compound & space group & case & functional & remark & result & measured \\
\hline
Ga7N5As2 & R3m & - & DFT-PBEsol & - & formation energy -0.30 eV per atom & - \\
BeZn2Se3 & P3m1 & - & DFT-r2SCAN & without LO-TO splitting & ω$_{max}$(Γ) 519 cm-1 & BeZn2Se3 (alloy, F-43m): highest zone-centre phonon = 466 cm⁻¹ (Raman backscattering) \\
rhombohedral Y$_2$Rh$_3$Si & R$\bar{3}$m, No. 166 & - & DFT-r2SCAN & - & cell length a 5.555 angstrom; c-axis lattice parameter 11.59 angstrom; crystal density 8.278 g/cm^3; mean nearest-neighbour (NN) spacing 2.625 angstrom & - \\
hexagonal W$_2$GaC & P6$_3$/mmc, No. 194 & at 4.5 GPa & HSE12 & - & atomic volume 12.9 A^3/atom & - \\
trigonal TiTa$_4$NbC$_6$ & P3m1, No. 156 & - & DFT-r2SCAN & - & bulk resistivity at room temperature 24.0 micro-ohm cm & - \\
Mg6PtIn2 & P-62m & - & DFT-HSE06 & doubtful & density of states within about 0.2 eV of the Fermi energy 0.279 states/eV per atom & - \\
tetragonal GeC & P4$_2$/mnm, No. 136 & - & GAM & - & lowest optical phonon frequency at Γ (imaginary shown as negative) 148.2 cm-1 & - \\
monoclinic SnSiC$_2$ & Cm, No. 8 & - & DFT (LDA) & - & density of states within about 0.4 eV of the Fermi energy 0.064 states/eV per atom; SiC–SnC mixing energy (Imm2 endmembers as reference) 72.75 meV/atom & - \\
antifluorite Li$_2$O & - & +0.8% biaxial strain in the (110) plane & DFT-PBEsol & - & computed lowest direct band-gap energy E$_{dir}$ 5.229 eV & - \\
V2Se & P4/nmm & - & PBEsol+DMFT & - & largest paramagnetic-state d-shell local moment at long times 0.263 μB; maximum instantaneous local moment of a d shell 1.904 μB; mass enhancement factor 1.300 & - \\
orthorhombic SiO$_2$ & C222$_1$, No. 20 & +4.5% uniaxial strain along [001] & DFT-PBEsol & - & orientationally averaged electronic relative permittivity ε$_r$,∞ 2.183; directionally averaged long-wavelength refractive index 1.477 & unstrained SiO2 (amorphous): electronic permittivity = 2.15 (high-frequency dielectric constant); unstrained SiO2 (quartz, P3121): refractive index = 1.544 (at 589 nm, birefringent) \\
orthorhombic Ti$_2$MnFePt$_4$ & Cmmm, No. 65 & - & DFT-PBEsol & - & compression modulus 222 GPa & - \\
NaCdTeI & R3m & - & mTASK & - & electron effective mass 0.46 m₀ & - \\
rhombohedral Hf$_2$V$_3$Rh & R$\bar{3}$m, No. 166 & - & SevenNet-l3i5 (machine-learned potential) & - & single-crystal elastic constant C44 25.02 GPa; Poisson's ratio (Hill) 0.457; aggregate compressional wave velocity V$_P$ 4.254 km s⁻¹; polycrystalline transverse sound velocity 1.196 km s⁻¹; θ$_D$ from the mean sound velocity 160.4 K & - \\
rhombohedral LaAgIn$_2$ & R3m, No. 160 & - & PET-OMAD-S (machine-learned potential) & without LO-TO splitting & ω$_{max}$(Γ) 133 cm-1 & - \\
cubic Ba$_2$OsInO$_6$ & Fm$\bar{3}$m, No. 225 & - & DFT-r2SCAN & not the ground state; without LO-TO splitting & ω$_{max}$(Γ) 794 cm-1 & - \\